Formula & Symmetry & System & observed & Functional & Remark & Result \\
\hline
hexagonal Ni$_{8}$CuAu$_{3}$ intermetallic & P$\bar{6}$m2, hexagonal & - & - & PBEsol & - & atomic volume 12 Å^3/atom \\
tetragonal CaAl$_{2}$Te$_{4}$ (calcium aluminum telluride) & I422, tetragonal & +2% biaxial strain in the (110) plane & - & r2SCAN & - & atomic volume 33 Å^3/atom \\
tetragonal Lu$_{3}$PdNi$_{2}$ intermetallic & P4/mmm, tetragonal & on the lattice of Sc3PdNi2 & - & r2SCAN & - & computed energy gap 0.0 eV \\
trigonal LiCaLuF$_{6}$ (lithium calcium lutetium fluoride) & P3, trigonal & +1.6% uniaxial strain along [1-100] & - & PBEsol & doubtful: the differences between the cells may be largely numerical noise or rounding & conduction-band effective mass 0.56 mₑ \\
Cs2KCoC6N6 & Fm-3m & - & - & r2SCAN & - & atomic volume 24 Å^3/atom \\
orthorhombic Sn$_{2}$Si$_{4}$C$_{3}$Ge$_{3}$ & Pmm2, orthorhombic & +2% biaxial strain in the (010) plane & - & HSE06 & - & computed minimum vertical band gap 0.621 eV \\
rhombohedral BAl$_{6}$P$_{6}$Sb & R3m, rhombohedral & - & - & MS-B86bl & - & DOS near E$_{F}$ (about ±0.4 eV) 0.088 states/eV per atom \\
hexagonal SrSc$_{2}$HfO$_{6}$ (strontium scandium hafnium oxide) & P$\bar{6}$m2, hexagonal & - & - & rMS-RPBEl & doubtful: it includes the strain energy of another functional's geometry & formation energy from the elements -2.8 eV/atom \\
chalcopyrite CuGaTe2 & I-42d & +3% uniaxial strain along [100], other dimensions held & CuGaTe2 (I-42d): hole mass 0.65 m_e (powder, doped, 300 K, density-of-states mass from measured Seebeck and Hall data) & optB88-vdW & doubtful: the gap is so narrow that the bands may be inverted & hole effective mass m$_{h}$* harmonically averaged over directions 0.071 mₑ \\
1T-titanium diselenide & - & at 4 GPa, started as octahedral (1T) & TiSe2 (P-3m1) at ambient pressure: volume 21.60 Å³/atom (diffraction) & GFN1-xTB (tight binding) & - & atomic volume 18 Å^3/atom \\
MgLa3Fe & Pm-3m & - & - & MACE-MPA-0 (machine-learned potential) & - & G$_{H}$ 16.29 GPa; Young's modulus E in the Hill approximation 43.50 GPa; C11 57.01 GPa; C12 37.31 GPa; C44 22.83 GPa; Voigt-Reuss-Hill Poisson ratio ν$_{VRH}$ 0.335 \\
AuCu2In2 & I4mm & - & - & optB88-vdW & - & computed energy gap 0.0 eV \\
tetragonal Sb$_{2}$CrO$_{2}$S$_{3}$ & I4/mmm, tetragonal & spins alternating (001) planes & - & PBEsol & - & a 3.593 Å; cell length c 19.30 Å; density ρ 5.648 g/cc; average nearest-neighbor distance ⟨d$_{NN}$⟩ 2.284 Å \\
cubic MgIrAgIn intermetallic & P$\bar{4}$3m, cubic & - & - & MACE-MPA-0 (machine-learned potential) & - & formation energy from the elements -0.2 eV/atom \\
tetragonal Ca$_{4}$Zn$_{2}$N$_{2}$BiSb & P4/mmm, tetragonal & - & - & TM & - & formation energy from the elements -0.7 eV/atom \\
HfWCN & P3m1 & - & - & HSE06 & doubtful: it includes the strain energy of another functional's geometry & formation energy from the elements -0.4 eV/atom \\